Comparing methods with experiment: lattice constant c

### NbCrSi (P-62m)
| source | value | notes |
|---|---|---|
| DFT-PBE | 3.314 Å | calculated |
| DFT-PBEsol | 3.278 Å | calculated |
| expt. | 3.354 Å | Fe2P type |

### rhombohedral Bi2Te3
| source | value | notes |
|---|---|---|
| DFT (LDA) | 29.97 Å | calculated |
| hybrid DFT (HSE06) | 32.72 Å | calculated |
| DFT-PBEsol | 30.42 Å | calculated |
| vdW-DF-cx | 30.83 Å | calculated |
| DFT (r2SCAN) | 32.44 Å | calculated |
| DFT-PBE | 32.37 Å | calculated |
| r²SCAN-L | 32.89 Å | calculated |
| r²SCAN+D4 | 31.71 Å | calculated |
| expt. | 30.487 Å | rhombohedral tetradymite |
| expt. | 30.5 Å | rhombohedral |
| expt. | 30.36 Å | trigonal, layered |

### CsLaNb2O7 (P4/mmm)
| source | value | notes |
|---|---|---|
| DFT-PBE | 11.49 Å | calculated |
| DFT-PBEsol | 11.25 Å | calculated |
| DFT (r2SCAN) | 11.36 Å | calculated |
| expt. | 11.16 Å | 296 K, diffraction |

### CaPdPb (P-62m)
| source | value | notes |
|---|---|---|
| DFT-PBEsol | 3.76 Å | calculated |
| DFT (r2SCAN) | 3.861 Å | calculated |
| expt. | 3.883 Å | diffraction |